DFT results

formula & symmetry & case & functional & remark & ionization energy [eV] & observed \\
\hline
rock salt lead(II) sulfide & Fm-3m & (001) surface plane, film thickness 8.8 Å & HSE06@PBE & - & 4.60 & PbS (Fm-3m): ionisation energy 5 eV (photoemission threshold) \\
Hf2TiS3Se3 & Cm & sheet, 2 layers & HSE06 hybrid DFT & - & 6.12 & - \\
ScSbTe3 & - & ultrathin sheet & revTPSS & - & 5.24 & - \\
3R-MoSSe & - & ultrathin sheet, 1L nanosheet & PBE+D3(BJ) & doubtful & 5.97 & - \\
tantala & - & film, in (010) orientation,, with a thickness of about 13 Å & GGA-PBEsol & - & 5.64 & - \\
K3P & P63/mmc & (0001) surface, 15.2 Å film & GGA-PBEsol & - & 2.11 & - \\
Ga2AlSb3 & Imm2 & (100) surface plane, film thickness 6.6 Å & GGA-PBE & - & 4.69 & - \\
Ti2N2O & Cmc21 & (110) surface, 10.4 Å film & GGA-PBE & doubtful: the cells may differ in a second way, such as a distortion that only some of them made, so their differences needn't come from the stated change & 3.76 & - \\
6H-zinc sulphide & - & (10-10) surface plane, film thickness 4.4 Å & HSE06@PBE & - & 5.71 & ZnS (phase not stated): ionisation energy 7.5 eV \\
wurtzite gallium antimonide & P6_3mc & (10-10) surface plane, film thickness 11.2 Å & WC & - & 4.51 & GaSb (F-43m): ionisation energy 4.76 eV \\
GaAlN2 & P3m1 & (11-20) surface plane, film thickness 9.5 Å & GGA-PBE & - & 5.80 & - \\
Sn2GeSiO8 & Cmm2 & (010) surface plane, film thickness 9.6 Å & SCAN & - & 7.47 & - \\
InGa2P3 & Imm2 & (010) surface plane, film thickness 17.7 Å & HSE06@PBE & - & 5.68 & - \\
Ga2InPAs2 & I-4m2 & (100) surface plane, film thickness 8.1 Å & r2SCAN+D3(BJ) & - & 5.15 & - \\
α-cristobalite GeO2 & P41212 & (001) surface, 7.2 Å film & GGA-PBE & - & 8.03 & - \\
CdHgZn2S4 & Cm & (010) surface plane, film thickness 5.9 Å & PBE+D3 & - & 6.00 & - \\
sellaite (magnesium fluoride) & - & (001) surface plane, film thickness 6.0 Å & DFT-LDA & - & 8.52 & - \\
W2S3Se & Cm & sheet, 1 layer & PBE+D3(BJ) & doubtful & 5.72 & - \\
monoclinic gallium(III) oxide & - & (100) surface plane, film thickness 17.9 Å & GGA-PBE & - & 7.00 & - \\
cadmium(II) oxide & - & film, in (001) orientation,, ~12 Å thick, outermost Cd replaced by Mg & GGA-PBEsol & - & 4.92 & - \\
HfTiO4 & Pmn21 & (100) surface, 3.9 Å film & GGA-PBE & - & 7.64 & - \\
4H-gallium(II) selenide & - & ultrathin sheet, 2L & DFT-LDA & - & 5.70 & GaSe (P-6m2): ionisation energy 5.4 eV (ultraviolet photoemission in ultrahigh vacuum) \\
2H-aluminium phosphide & - & (10-10) surface plane, film thickness 10.0 Å & GGA-PBEsol & - & 5.71 & - \\
Cu3In2AlO6 & C2/m & (100) surface plane, film thickness 10.1 Å & GGA-PBEsol & - & 4.99 & - \\